ordered Cd0.5Zn0.5MoO4 (P2), (100) plane strained biaxially by -0.8% by DFT-PBEsol → strain energy 1.216 meV per atom, avg. in-plane stress (+ = tension) -1.544 GPa
Sr2Cr2SiO7 (P2_1) by PBE+U → volume 13.8 Å³ per atom
ordered Mg0.125Cd0.875S0.75Se0.25 (P3m1) by PET-MAD-S 1.6 (machine-learned potential) → lowest ω_opt(Γ) (< 0 if imaginary) 18.76 cm⁻¹
ordered Si0.5Sn0.5 (P3m1) by DFT-PBEsol → volume 26.9 Å³ per atom
GST124, two-dimensional (2D) nanosheet by DFT (LDA) (remark: doubtful) → ionisation energy 4.69 eV
Pt2Ni6GeSi7 (Pm), -3% biaxial strain in the (001) plane, other dimensions held by DFT-PBE → computed E_gap 0.00 eV
Sc2AlN3 (I4/mmm) by WC (remark: doubtful: the gap is so narrow that the bands may be crossed or inverted) → computed lowest direct bandgap 0.230 eV
zinc-blende ZnS by DFT-PBE → relative energy E_rel vs. the P63mc (form 1) polymorph -1.45 meV per atom
W3Al (Pm-3n) by DFT-r2SCAN → density of electronic states g(E) within roughly 0.2 eV on either side of the Fermi level 0.392 states/eV per atom, Voigt–Reuss–Hill shear modulus 155.4 GPa, Hill-averaged Young's modulus 390.6 GPa, C11 541.0 GPa, C12 131.2 GPa, C44 129.0 GPa
magnesium titanate (P4mm) by DFT (LDA) → volume 11.7 Å³ per atom [measured: MgTiO3 (R-3): volume 10.25 Å³/atom (diffraction)]
layered Li2MnO3 (C2/m), +0.8% uniaxial strain parallel to [010] by PBE+U (remark: doubtful) → electron effective mass 2.84 m_0
ordered Ge0.5Si0.5O2 (Imm2), at a pressure of 2.5 GPa by DFT-r2SCAN (remark: doubtful) → harmonic average of the effective mass of holes over crystal directions 1.964 m_0